DFT results

monoclinic Si3CO8 (C2) by DFT (PBEsol) → incompressibility 32 GPa
rhombohedral PbGaCo4Mn2 (R-3m) by MACE-MPA-0 (machine-learned potential) → incompressibility 157 GPa
monoclinic Nb7Zr (P2/m) by ADP (force field) → incompressibility 131 GPa
trigonal Ni2RuGe6 (P-3m1) by DFT-LDA → incompressibility 135 GPa
trigonal Ta2GeC (P3m1) by SevenNet-l3i5 (machine-learned potential) → incompressibility 136 GPa
trigonal NbAlC2 (P3m1) by PET-OMat-S (machine-learned potential) → incompressibility 183 GPa
tetragonal Al3As2Sb (I-4m2), in the unit cell of Ga3As2Sb by PBE+D4 → incompressibility 65 GPa
tetragonal In3P2Sb (I-4m2) by DFT (PBEsol) → incompressibility 57 GPa
cubic PbLu3S4 (Pm-3m) by SevenNet-0 (machine-learned potential) → incompressibility 71 GPa
TiWRh2 (P4/mmm) by PET-OMat-S (machine-learned potential) → incompressibility 228 GPa
TaW (Pm-3m) by PET-MAD-S 1.6 (machine-learned potential) → incompressibility 187 GPa
rock-salt ZrN (Fm-3m) by LAK → incompressibility 251 GPa [experimental value: bulk modulus 248 GPa]
rhombohedral Cu5Ni2 (R-3m) by SevenNet-0 (machine-learned potential) → incompressibility 153 GPa
AgTiCo6C2 (P4/mmm) by MACE-MPA-0 (machine-learned potential) → incompressibility 200 GPa
tetragonal AlInCu2Te4 (I-4) by SevenNet-l3i5+D3(BJ) (machine-learned potential) → incompressibility 54 GPa
LiOsO3 (R-3c) by DFT (PBE) → incompressibility 175 GPa
rock-salt GeTe by DFT (PBE) → incompressibility 49 GPa [experimental value: GeTe (R3m): bulk modulus 35 GPa (synchrotron powder XRD in a diamond anvil cell)]
rhombohedral Bi3Sb2Te5 (R-3m) by PET-OMAD-S (machine-learned potential) → incompressibility 47 GPa
orthorhombic Al2PAs (Pmn21) by r2SCAN meta-GGA → incompressibility 84 GPa
Si-I by DFT (PBEsol) → incompressibility 94 GPa [experimental value: bulk modulus 98 GPa (isothermal)]
rhombohedral Al2CoB6 (R-3m) by MACE-MPA-0 (machine-learned potential) (remark: not the ground state) → incompressibility 227 GPa
tetragonal CoPdB2 (I-4m2) by PET-OMat-S (machine-learned potential) → incompressibility 234 GPa
rhombohedral GaScO3 (R3c) by r2SCAN meta-GGA → incompressibility 194 GPa
tetragonal CoMnBa2O6 (P4/mmm) by SevenNet-0 (machine-learned potential) → incompressibility 115 GPa
zinc-blende InP (F-43m) by r2SCAN meta-GGA → incompressibility 67 GPa [experimental value: bulk modulus 71.1 GPa (zincblende, single crystal, 300 K, from measured elastic constants, ultrasonic wave velocities)]
rhombohedral AgCo4Fe2Si (R-3m) by PET-OMat-S (machine-learned potential) → incompressibility 183 GPa
trigonal In8Te2Se3S3 (P3m1) by PET-OMat-S+D3(BJ) (machine-learned potential) → incompressibility 29 GPa
bcc Mo by r2SCAN meta-GGA → incompressibility 273 GPa [experimental value: bulk modulus 272.5 GPa (298 K, isothermal)]
Janus SnSSe (P3m1) by MACE-MPA-0+D3(BJ) (machine-learned potential) → incompressibility 32 GPa
PtAgCuAl (Pmmm) by PET-OMat-S (machine-learned potential) → incompressibility 146 GPa
monoclinic YSc5N6 (C2/m) by PET-MAD-S 1.6 (machine-learned potential) → incompressibility 183 GPa
tetragonal GaSc2YN4 (P4/mmm), in the unit cell of YSc2InN4 by DFT (PBE) → incompressibility 132 GPa